Calculated properties

ordered MgZr0.5Ti0.5N2 (space group No. 10); PBEsol; calculated smallest valence-to-conduction band gap at the same k-point 0.529 eV
InS (indium monosulfide) (space group No. 58), +1.5% uniaxial deformation along [001]; PBEsol+D3(BJ); calculated smallest valence-to-conduction band gap at the same k-point 1.647 eV [measured: unstrained InS (Pnnm): smallest direct gap = 2.45 eV (single crystal, 290 K, electroreflectance)]
ordered NaInS1.5Te0.5 (space group No. 5); M06; calculated smallest valence-to-conduction band gap at the same k-point 3.320 eV
LuAsO4 (lutetium arsenate) (space group No. 14); r2SCAN+D3(BJ); calculated smallest valence-to-conduction band gap at the same k-point 2.968 eV
Ga2Te5 (digallium pentatelluride) (space group No. 87); DSH; calculated smallest valence-to-conduction band gap at the same k-point 1.772 eV [measured: Ga2Te5 (I4/m): smallest direct gap = 1.36 eV (film, optical absorption corrected for scattering)]
hexagonal mercury(II) oxide, -1.5% isotropic strain within the (10-10) plane; vdW-DF-C09; calculated smallest valence-to-conduction band gap at the same k-point 0.598 eV
LiBaSeF (space group No. 129); HSE06; calculated smallest valence-to-conduction band gap at the same k-point 4.135 eV; hole effective mass m_h* harmonically averaged over directions 0.874 m0
Hg2CdO3 (space group Cmc21), on the lattice of Hg2ZnO3; HSE06; calculated smallest valence-to-conduction band gap at the same k-point 0.926 eV
Sn2MgS2Se (space group No. 107); M06-2X; calculated smallest valence-to-conduction band gap at the same k-point 2.573 eV
SO2 (sulphur dioxide) (space group No. 41), at p = 1.5 GPa; HSE12s; calculated smallest valence-to-conduction band gap at the same k-point 5.220 eV; hole effective mass m_h* harmonically averaged over directions 1.655 m0
hexagonal diamond (carbon); rSCAN; calculated smallest valence-to-conduction band gap at the same k-point 5.202 eV [measured: C (Fd-3m): smallest direct gap = 7.06 eV (extrapolated to 0 K, by spectroscopic ellipsometry, on type IIa diamond, or 7.14 eV by another analysis of the spectra)]
TiSiO4 (titanium orthosilicate) (space group No. 4); WC; calculated smallest valence-to-conduction band gap at the same k-point 3.544 eV
ordered Zn0.75Hg0.25S0.25Se0.75 (space group No. 6); M06-HF; calculated smallest valence-to-conduction band gap at the same k-point 6.694 eV; median photon energy hν for optical transitions 11.82 eV
barium zinc arsenide BaZn2As2 (space group No. 164), ε_biax = +2% in the (0001) plane, all other strains zero; HSE06; calculated smallest valence-to-conduction band gap at the same k-point 0.657 eV; median photon energy hν for optical transitions 3.668 eV
stibnite antimony sulfide (space group No. 62), +0.75% isotropic strain within the (100) plane; rev-vdW-DF2; calculated smallest valence-to-conduction band gap at the same k-point 1.238 eV [measured: unstrained Sb2S3 (Pnma): smallest direct gap = 1.72 eV (single crystal, optical absorption)]
aluminum indium selenide AlIn2Se3 (space group No. 1), +2.4% uniaxial deformation along [010]; GLLB-SC; calculated smallest valence-to-conduction band gap at the same k-point 1.755 eV
Mg2PbHg4Te7 (space group R3m); HSE06; calculated smallest valence-to-conduction band gap at the same k-point 0.660 eV
BiRb3As6Se12 (space group No. 147), in the unit cell of K3BiAs6Se12; MS1; calculated smallest valence-to-conduction band gap at the same k-point 1.952 eV
Sr4ZnCdSi4O2S12 (space group P-4), +2% uniaxial strain along [100]; RS-DDH; calculated smallest valence-to-conduction band gap at the same k-point 5.108 eV
ordered PbSe0.8Te0.2 (space group No. 156); r2SCAN; calculated smallest valence-to-conduction band gap at the same k-point 1.028 eV
PtS2Cl6 (space group No. 2), at p = 4 GPa; r2SCAN+rVV10; calculated smallest valence-to-conduction band gap at the same k-point 1.983 eV
low-cristobalite aluminium phosphate; LDA; calculated smallest valence-to-conduction band gap at the same k-point 5.615 eV
PbSrPCl (space group No. 25); HSE06; calculated smallest valence-to-conduction band gap at the same k-point 1.798 eV; median photon energy hν for optical transitions 4.417 eV
hexagonal lithium iodate, +2% axial strain along [0001] at fixed cross-section; LDA; calculated smallest valence-to-conduction band gap at the same k-point 2.983 eV